Computed values

crystal & symmetry & system & theory & result & experiment \\
\hline
Au5Sn & C2 & - & r2SCAN & average Au-site bond length (12 nearest neighbors) 2.963 Å & - \\
NiSn & P63/mmc & on the lattice of PtSn & rSCAN & electronic DOS in a window of about ±0.2 eV centered on the Fermi energy 0.673 states/eV per atom; mean Fermi speed 5.792 10⁵ m/s; largest local magnetic moment (spin contribution) 0.000 μB & - \\
Mg3BN3 & P4/mmm & +3% biaxial strain in the (001) plane & TPSS & ΔE vs. the undeformed cell 14.78 meV atom⁻¹; average in-plane stress (tensile positive) 6.962 GPa & - \\
hafnium diselenide & P63mc & - & HSE12 & calculated Eg^dir 2.511 eV & HfSe2 (1T, P-3m1): smallest direct gap = 2.02 eV (reflectivity) \\
yttrium(III) selenide & C2/c & - & r2SCAN & average Y-site bond length (6 nearest neighbors) 2.860 Å & - \\
Na2SrPbCl6 & R3 & +3.38% shear strain between [11-20] and [1-100] & WC & calculated bandgap 4.24 eV & - \\
CuPdZn4 & C2/m & - & r2SCAN & electron-phonon coupling constant λ 0.374; electron mean free path (EMFP) at room temperature 13.35 nm & - \\
BiInO2 & P63/mmc & -1.2% biaxial strain in the (11-20) plane & HSE06 & electronic DOS in a window of about ±0.2 eV centered on the Fermi energy 0.129 states/eV per atom; ΔE vs. the undeformed cell 3.755 meV atom⁻¹; average in-plane stress (tensile positive) -3.034 GPa & - \\
GeSi5Ta2V & C2 & - & LDA & calculated bandgap 0.00 eV & - \\
AuCu2Ga3Sn3Zr3 & P-1 & - & PBEsol & volume per atom 17.9 Å^3/atom & - \\
S6SnTiZr & P3m1 & +2% uniaxial strain along [11-20] & TPSSh & calculated Eg^dir 1.084 eV & - \\
Au2ClCsHRb3 & Pm & - & HISS & bulk modulus 11 GPa & - \\
Cu2Ga & P-3m1 & - & r2SCAN+SOC & volume per atom 12.5 Å^3/atom & - \\
Ba2CuP2Pd & P-6m2 & - & r2SCAN & ρ × λ parallel to the c axis 9808 10⁻¹⁶ Ω m² & - \\
Cu4Sn & I4/m & -1.6% biaxial strain in the (001) plane & optB88-vdW & volume per atom 13.9 Å^3/atom & - \\
CdIn2O6Zn2 & R3m & +3% biaxial strain in the (11-20) plane & DSH & calculated Eg^dir 2.715 eV & - \\